Calculated properties

Crystal & Symmetry & System & observed & Theory & Result \\
\hline
orthorhombic InS & Pnnm & (001) surface, 7.9 Å film & - & DFT-PBEsol & E_vac − E_VBM 5.6 eV \\
beta-indium monoselenide & P6_3/mmc, hexagonal & - & band gap 1.34 eV (as the energy of the lowest free exciton, at 17 K, by optical absorption, on a single crystal) & optB86b-vdW & computed direct gap Eg,dir 0.314 eV \\
SnSi2 (tin silicide) & P3m1, trigonal & (11-20) surface plane, hydrogen-terminated film, 4.1 Å thick & - & r2SCAN+D3(BJ) & computed direct gap Eg,dir 2.269 eV \\
CdCl2 (cadmium chloride) & - & 2D sheet & - & LAK & computed largest energy gap near the Fermi level 4.920 eV; computed HOMO-LUMO energy gap ΔEHL 4.920 eV \\